Crystal, Symmetry, Functional, Result, lab value
V6NiGa(111) slab, "Pm-3, no. 200", r2SCAN meta-GGA, surface energy 2.55 J/m2, -
stibnite Sb2S3, "Pnma, no. 62", rev-vdW-DF2, net magnetic moment 0.00 μB/atom, -
Tl4V2O7, "P-3m1, no. 164", r2SCAN meta-GGA, volume 18.3 Å³/atom, "volume = 18.17 Å³/atom (293 K, diffraction)"
Cu2CdSnTe3S, Cm, HSE06+D3, volume 26.6 Å³/atom, -
LiWRu2, "Fm-3m, no. 225", r2SCAN meta-GGA, formation energy -0.06 eV/atom, -
β-MnO2, "P4_2/mnm, no. 136", r2SCAN meta-GGA, calculated least direct gap 1.07 eV, band gap = 0.26 eV (β)
GaRuO4, "P2_1/c, no. 14", r2SCAN meta-GGA, largest atomic moment 1.40 μB; magnetisation 0.00 T; lead of parallel spins over the best other order -157 meV per magnetic atom, -
MgAl2S4, R-3m, HSE06 hybrid DFT, calculated band gap 2.98 eV, "MgAl2S4 (Pnma): band gap = 4.33 eV (single crystal, 13 K, optical absorption)"